Computed values

formula; symmetry; system; functional; remark; result; experiment
Cr2O8Sr3; #166; -0.75% uniaxial strain parallel to [0001]; r2SCAN; -; cell volume per atom 13.9 A^3/atom; unstrained Cr2O8Sr3 (R-3m): volume 13.89 Å³/atom (diffraction)
Cd4MgHgSe4Te2; Pmm2; at 4.5 GPa; HSE06; -; calculated direct gap Eg,dir 1.323 eV; -
Ba3GeS4; #123; -; MACE-MPA-0 (machine-learned potential); -; cell volume per atom 31.0 A^3/atom; -
ordered ZrW0.5Mo0.5; #99; -; MACE-MPA-0 (machine-learned potential); -; "isotropic shear modulus μ (Hill approximation) 47.39 GPa; E_VRH 128.8 GPa; elastic stiffness c11 296.0 GPa; elastic stiffness c12 104.8 GPa; elastic stiffness c13 126.0 GPa; elastic stiffness c33 149.4 GPa"; -
C14H4Se12; #4; -; rev-vdW-DF2; -; calculated direct gap Eg,dir 1.085 eV; -
NbRh5; #65; biaxial ε∥ = -1.6%, (010) plane; MACE-MPA-0 (machine-learned potential); -; "strain energy Es 9.427 meV per atom; mean in-plane stress (negative in compression) -6.596 GPa"; -
C15 Pt2Pu; -; -; HSE06; -; "near-Fermi-level density of states (DOS, window half-width ≈ 0.2 eV) 0.778 states/eV per atom; spin polarization P close to the Fermi level 54.74 %; max. atomic spin moment ms 5.098 μB"; -
Li2Si3O7; Pbcm; -0.8% uniaxial strain along [100]; r2SCAN+rVV10; -; "strain energy Es 0.210 meV per atom; σ_uniaxial (tensile > 0) -0.699 GPa"; -
ordered Mg0.4Cd0.6S0.6Se0.4; #44; -0.5% uniaxial strain parallel to [001]; r2SCAN+rVV10; -; calculated energy gap 1.83 eV; -
chalcopyrite CuAlS2; I-42d; +1% biaxial strain in the (001) plane, other dimensions held; PBEsol; -; me* 0.20 m_e; unstrained CuAlS2 (I-42d): electron mass 0.12 m_e (single crystal, exciton reflectivity analysis)
bcc Rh; -; -; r2SCAN-L; doubtful; "near-Fermi-level density of states (DOS, window half-width ≈ 0.2 eV) 1.807 states/eV per atom; max. atomic spin moment ms 0.589 μB"; -
Hf3Ti3CoSeS; P-6; -; r2SCAN; -; cell volume per atom 16.3 A^3/atom; -
LiO3; #44; +1.2% [010]/[100] shear strain; r2SCAN; -; "⟨dNN⟩ 1.535 Å; shortest Li nearest-neighbour distance 2.086 Å; maximum first-shell Li–neighbour separation r_max 2.222 Å"; -
C3Ge4HfSi6; #8; -; MS1; -; near-Fermi-level density of states (DOS, window half-width ≈ 0.4 eV) 0.206 states/eV per atom; -
Mo2RhTa3; #123; -; LDA; -; near-Fermi-level density of states (DOS, window half-width ≈ 0.2 eV) 0.658 states/eV per atom; -
F2TeZr; #59; -; HSE06+BSE; -; median optical transition energy 3.394 eV; -
YAsO4; P21/c; -; r2SCAN; -; "S-wave velocity of the polycrystalline material 4.155 km/s; elastic-constant Debye temperature TD 618.8 K"; -
Ag2AuPdSi6; #3; -; r2SCAN; -; cell volume per atom 16.9 A^3/atom; -
RbNaBi2Ti4O12; Amm2; -; r2SCAN; -; E_f -2.67 eV/atom; -
Ti4WC4N; R-3m; -; PBEsol; -; E_f -0.98 eV/atom; -
Al9Cu2; #14; -; HSE06; -; near-Fermi-level density of states (DOS, window half-width ≈ 0.4 eV) 0.272 states/eV per atom; -
AsInSZn; #160; -; PET-MAD-S 1.6 (machine-learned potential); without LO-TO splitting; top zone-centre optical mode 280 cm⁻¹; -
IInSe; #156; -; HSEsol; -; me* 0.44 m_e; -
AuInSe2; #166; -; PBEsol+D3(BJ); doubtful: it includes the strain energy of another functional's geometry; E_f -0.21 eV/atom; -
Co2CuPt; #99; -; HISS; -; calculated energy gap 0.00 eV; -
SrCuTeO6; P-31c; -; HSE06; -; calculated energy gap 0.00 eV; -
Cd2ZnS2Te; P3m1; -1.5% uniaxial strain along [1-100]; HSE12s; -; calculated energy gap 0.45 eV; -
Pt2Si3; #164; -; LDA; -; calculated energy gap 0.00 eV; -
Cu8F6S; #148; -; HSE06; -; calculated energy gap 1.11 eV; -
ClCuI; #2; -; r2SCAN+D3(BJ); -; calculated energy gap 0.00 eV; -
α-O; -; -; rVV10+SOC; -; "max. atomic spin moment ms 0.809 μB; maximum absolute local orbital moment 0.001 μB"; -
L21 Co2MnSi; -; biaxial ε∥ = -2.4%, (001) plane; PBEsol; -; calculated energy gap 0.00 eV; unstrained Co2MnSi (full-Heusler, Fm-3m): band gap 0 eV (metallic, no gap)